Computed values

Calculations on orthorhombic CuCdSeI in Pna2₁ with DD-r²SCANH with spin-orbit coupling yield a calculated band gap of 1.68 eV. Calculations on magnesium aluminum oxide spinel in Fd-3m (start: r²SCAN) with GW (G0W0 from r²SCAN) yield a calculated band gap of 8.80 eV. Calculations on tetragonal gallium vanadate (GaVO₄) in I-4 with HSE06 yield a calculated band gap of 5.27 eV. Experimentally, SrZnO2 (Pnma) has a band gap of 3.95 eV (nanostructure, optical absorption edge). With DD-r²SCANH with spin-orbit coupling, we obtain for orthorhombic strontium zinc oxide (SrZnO₂) in Pnma a calculated band gap of 5.00 eV. In experiments on Bi2O3 (P21/c), the band gap is 2.8 eV (approximate). With HSE06, we obtain for α-bismuth(III) oxide in P2₁/c a calculated band gap of 3.56 eV. With r²SCAN, we obtain for tetragonal SrRh₂Ge₂ in I4/mmm a calculated band gap of 0.00 eV. Measurements on RuGe (P213) find a band gap of 0.15 eV (B20 cubic, ceramic, electrical resistivity). Calculations on B20 RuGe in P2₁3 with PBEsol yield a calculated band gap of 0.14 eV. Calculations on trigonal CaSb₄Te₇ in P-3m1 with HSE06 yield a calculated band gap of 0.61 eV. Calculations on trigonal MgCdSeS in P3m1 with G0W0 with spin-orbit coupling yield a calculated band gap of 2.80 eV. Experiment gives AgInSe2 (I-42d) a band gap of 1.24 eV (chalcopyrite). With QSGW, we obtain for chalcopyrite silver indium diselenide in I-42d a calculated band gap of 1.38 eV. Calculations on monoclinic Hg₂CdSe₃ in Cc with HSE06 yield a calculated band gap of 0.37 eV. Experimentally, Ni3P (I-4) has a band gap of 0 eV (a metal, no gap). Calculations on tetragonal trinickel phosphide (Ni₃P) in I-4 with r²SCAN yield a calculated band gap of 0.00 eV. Calculations on monoclinic CsK(ClO₄)₂ in P2₁/m with r²SCANh yield a calculated band gap of 7.60 eV. Calculations on hexagonal CA6 (CaAl₁₂O₁₉) in P6₃mc with HSE06 yield a calculated band gap of 6.39 eV. With r²SCAN, we obtain for SrZn2O3 in Pmn21 a calculated band gap of 2.06 eV. Calculations on orthorhombic Fe₃Pb in Pmmn with r²SCAN yield a calculated band gap of 0.00 eV.